{"formula": "RbB2F7", "sg": "C2", "xc": "HSE06 hybrid DFT", "calculated minimum direct band gap [eV]": 10.15}
{"formula": "Mg2ZnP2 (magnesium zinc phosphide)", "sg": "P3m1", "xc": "LAK", "ΔHf [eV atom⁻¹]": -0.60}
{"formula": "CuHCl2F", "sg": "Pnma", "xc": "r2SCAN meta-GGA", "ΔHf [eV atom⁻¹]": -1.05}
{"formula": "cubic double perovskite barium magnesium tungstate", "xc": "r2SCAN meta-GGA", "mass per unit volume [g/cm3]": 7.20, "signed distance to the hull of all other phases (positive above) [meV per atom]": -54, "E_coh [eV atom⁻¹]": 6.09}
{"formula": "InCs2AsBr6", "sg": "Fm-3m", "xc": "HSE06 hybrid DFT", "calculated electronic band gap [eV]": 0.00}
{"formula": "CrNiB (chromium nickel boride)", "sg": "Pnma", "xc": "r2SCAN meta-GGA", "mass per unit volume [g/cm3]": 7.15, "signed distance to the hull of all other phases (positive above) [meV per atom]": 0, "E_coh [eV atom⁻¹]": 5.07, "electronic DOS g(EF) [per eV per atom]": 0.16}
{"formula": "NiNbSe2 (nickel niobium selenide)", "sg": "Pmna", "xc": "r2SCAN+rVV10", "mass per unit volume [g/cm3]": 6.64, "E_coh [eV atom⁻¹]": 4.99, "electronic DOS g(EF) [per eV per atom]": 0.263}
{"formula": "intermetallic KInSn2", "sg": "I-42d", "xc": "r2SCAN meta-GGA", "volume [Å³/atom]": 32.4}
{"formula": "Mn2NiAuSb2 (manganese nickel gold antimonide)", "sg": "P3m1", "xc": "r2SCAN meta-GGA", "ΔHf [eV atom⁻¹]": -0.17}
{"formula": "Na4Ni5O10 (sodium nickel oxide)", "sg": "C2/m", "xc": "r2SCAN+U", "remark": "the magnetic order is undecided", "net spin moment [μB/atom]": 0.00}
{"formula": "Li3AsSe4", "sg": "I-42m", "xc": "r2SCAN meta-GGA", "calculated electronic band gap [eV]": 1.75}
{"formula": "B2CN2", "sg": "P3m1", "xc": "r2SCAN+rVV10", "mass per unit volume [g/cm3]": 2.34, "signed distance to the hull of all other phases (positive above) [meV per atom]": 2, "E_coh [eV atom⁻¹]": 7.11}
{"formula": "LuO(OH)", "sg": "Pmn21", "xc": "HSE06 hybrid DFT", "calculated electronic band gap [eV]": 5.58}
{"formula": "BaSm2PtO5", "sg": "P4/mbm", "xc": "DFT (PBE)", "remark": "4f moments left out", "net spin moment [μB/atom]": 0.00}
{"formula": "intermetallic ZrFe4Ru", "sg": "F-43m", "xc": "r2SCAN meta-GGA", "ΔHf [eV atom⁻¹]": -0.13}
{"formula": "Ba2BiInS5 (barium bismuth indium sulfide)", "sg": "Cmc21", "xc": "HSE06 hybrid DFT", "calculated electronic band gap [eV]": 2.27, "measured": "band gap 1.55 eV (UV-vis-NIR optical absorption)"}
{"formula": "NdAgCl4 (neodymium silver chloride)", "sg": "I41/a", "xc": "HSE06 hybrid DFT", "remark": "4f levels left out", "calculated minimum direct band gap [eV]": 4.83}
{"formula": "trimanganese tetroxide (Mn3O4)", "sg": "Cmcm", "xc": "r2SCAN meta-GGA", "largest local moment [Bohr magnetons]": 4.09, "Js [T]": 0.00, "magnitude of the spin polarization at the Fermi level [%]": 0.0, "magnetic energy difference ΔE = E_other − EFM (lowest-energy other order) [meV per magnetic atom]": -41, "measured": "Mn3O4 (I41/amd): ordered moment 4.65 μB (for Mn, the largest, on the Mn²⁺ site, at 4.2 K, by neutron diffraction); Mn3O4 (body-centred tetragonal, I41/amd): saturation magnetisation 0.274 T (0 K)"}
{"formula": "NaLaVO4 (sodium lanthanum vanadium oxide)", "sg": "Cmcm", "xc": "r2SCAN+U", "volume [Å³/atom]": 12.7}
{"formula": "Os2VAl", "sg": "P4/mmm", "xc": "r2SCAN meta-GGA", "volume [Å³/atom]": 13.5}
{"formula": "intermetallic EuGaAl", "sg": "P63/mmc", "xc": "r2SCAN meta-GGA", "ΔHf [eV atom⁻¹]": -0.51}
{"formula": "Y12Cu5Ga2", "sg": "Imm2", "xc": "r2SCAN meta-GGA", "net spin moment [μB/atom]": 0.00}
{"formula": "LaTe2", "sg": "P-62m", "xc": "DFT (PBE)", "mass per unit volume [g/cm3]": 6.71, "signed distance to the hull of all other phases (positive above) [meV per atom]": 165, "E_coh [eV atom⁻¹]": 4.26, "electronic DOS g(EF) [per eV per atom]": 0.66, "measured": "LaTe2 (Fe2As structure, P4/nmm): density 6.82 g/cm³"}
{"formula": "stannite CZSiS", "sg": "I-42m", "xc": "HSE06 hybrid DFT", "ΔHf [eV atom⁻¹]": -0.70}
{"formula": "UZr4N5", "sg": "I4/m", "xc": "DFT (PBE)", "net spin moment [μB/atom]": 0.00}
{"formula": "LiCaCoF6 (lithium calcium cobalt fluoride)", "sg": "C2/c", "case": "element: Li", "xc": "r2SCAN+U", "E_hull after complete Li extraction [meV per atom]": 6}
{"formula": "Li11Sr2N5", "sg": "Cmmm", "xc": "HSE06 hybrid DFT", "calculated minimum direct band gap [eV]": 1.94}
{"formula": "TiCd2GeO6", "sg": "R-3", "xc": "HSE06 hybrid DFT", "volume [Å³/atom]": 10.6}
{"formula": "Ni4CoO8P", "sg": "I-4m2", "case": "element: Co", "xc": "PBEsol+U+V (U and V by linear response)", "PBEsol+U+V max. site moment [Bohr magnetons]": 2.76}
{"formula": "Ba4Cu3MnO8 (barium copper manganese oxide)", "sg": "P42/mmc", "xc": "a study of an altermagnet's splitting in HSE06 (with r2SCAN+U's k-mesh correction)", "remark": "from a coarse k-mesh", "mean AM spin splitting at the HSE06 level [eV]": 0.100}
{"formula": "Ru2AlB2 (ruthenium aluminum boride)", "sg": "Cmmm", "xc": "DFT (PBE)", "net spin moment [μB/atom]": 0.00}
{"formula": "intermetallic Ce2MgNi2", "sg": "P4/mbm", "xc": "DFT (PBEsol)", "common logarithm of the Kondo scale TK in K": 3.5, "empty-shell (4f⁰) fraction of cerium in the Kondo model [%]": 37, "energy-averaged 4f-shell hybridization (−3 eV ≤ E − EF ≤ 0) [meV]": 177}